Simulation summary

SevenNet-l3i5 (machine-learned potential) predicts that Ni1 Pd1 [P-6m2] (biaxially strained by +0.75% in the (10-10) plane) has a cell volume per atom of 13 A^3/atom.
DFT (PBE) gives O3 Pb1 Sn1 [P4mm] (4 GPa) a calculated minimum vertical band gap of 2.179 eV. In experiments on O3 Pb1 Sn1 (Fd-3m) at ambient pressure, the band gap is 2.8 eV (powder, UV-vis diffuse reflectance).